Al₅GaN₅P (space group R3) / DFT-HSE06 / atomic volume: 11.8 Å3/atom
Hf3ZrO (space group Pm-3m) / MACE-MPA-0 (machine-learned potential) / atomic volume: 18.0 Å3/atom
Pd₇Au₂ intermetallic (space group C2/m) / DFT-PBEsol / atomic volume: 15.1 Å3/atom
Pb2ZnSnTe4 (space group P4/mmm) / DFT-PBEsol / atomic volume: 30.5 Å3/atom
CaLi4P2 (space group C2/m) / DFT-r2SCAN / atomic volume: 16.5 Å3/atom
yttrium dialuminide (space group I4₁/amd) / mBEEF / atomic volume: 20.2 Å3/atom
La₂PtNiZn₄ intermetallic (space group Amm2) / PET-OMat-S (machine-learned potential) / atomic volume: 19.8 Å3/atom
lanthanum iron aluminum oxide La₂FeAlO₆ (space group I4/m) / DFT-PBEsol (remark: not the ground state) / atomic volume: 11.4 Å3/atom
zirconium silicate (space group Pmn2₁) / DFT-PBEsol / atomic volume: 10.9 Å3/atom; vs observed: ZrSiO4 (I41/amd): volume = 10.94 Å³/atom (diffraction)
Fe₂IrRh₆ intermetallic (space group C2/m) / CHGNet 0.3.0 (machine-learned potential) / atomic volume: 13.9 Å3/atom
Ag2MoO4 (space group Fd-3m) / DFT-HSE06 / atomic volume: 14.8 Å3/atom; vs observed: volume = 14.45 Å³/atom (298 K, diffraction)
zirconium palladium antimonide ZrPd₆Sb (space group P4/mmm) / DFT-r2SCAN / atomic volume: 16.1 Å3/atom